Measurements on ZrO2 (P21/c) find a volume of 11.73 Å³/atom (298 K, diffraction).
Q: What does SevenNet-0 (machine-learned potential) give for rutile-type zirconium(IV) oxide [P4_2/mnm]?
A: The average volume per atom is 13 Å3/atom.

Q: What does PBE+D3 give for CdSiN2 [R3m] (at 16 GPa) (remark: without LO-TO splitting)?
A: The highest-frequency Γ mode without LO–TO splitting is 1146 cm-1.

Task: estimate the PBEsol result for delafossite ScCuO2 [R-3m] (+1.5% shear strain between [11-20] and [1-100]).
Answer: static dielectric constant κ 14

Q: What does PBE give for GaSb2P3 [I-4m2]?
A: The average volume per atom is 26 Å3/atom.